CsCl-type CaTl: calculated and measured properties

Lattice constant a: measured: 3.855 Å (CsCl type); 3.86 Å (cP2); 3.85 Å (CsCl type) | calculated: PBE 3.904 Å; r2SCAN 3.858 Å; PBEsol 3.818 Å
Volume: measured: 28.47 Å³/atom (diffraction) | calculated: r2SCAN+rVV10 28.09 Å³/atom; PET-MAD-S 1.6 (machine-learned potential) 28.57 Å³/atom; MACE-MPA-0 (machine-learned potential) 29.66 Å³/atom; vdW-DF 31.34 Å³/atom; PBEsol 27.82 Å³/atom; r2SCAN 28.68 Å³/atom; SCAN 27.82 Å³/atom; PET-OMAD-S (machine-learned potential) 28 Å³/atom; LDA 26.47 Å³/atom; PET-OMat-S (machine-learned potential) 29.78 Å³/atom; revPBE 31.36 Å³/atom; RPBE 31.07 Å³/atom; PBE 29.76 Å³/atom; PBE+D3(BJ) 28.16 Å³/atom
Formation energy: measured: -39 kcal/mol, or -0.846 eV/atom (formation enthalpy, CsCl type, 298 K); -163.2 kJ/mol, or -0.8457 eV/atom (formation enthalpy) | calculated: revPBE -0.449 eV/atom; PBEsol -0.505 eV/atom; the RPA on formation and cohesion (on PBEsol's orbitals) -0.44 eV/atom; LDA -0.565 eV/atom; the RPA on formation and cohesion (on r2SCAN's orbitals) -0.399 eV/atom; r2SCAN+rVV10 -0.54 eV/atom; optB88-vdW -0.5 eV/atom; PBE -0.448 eV/atom; r2SCAN -0.528 eV/atom; MACE-MPA-0 (machine-learned potential) -0.451 eV/atom; RPBE -0.397 eV/atom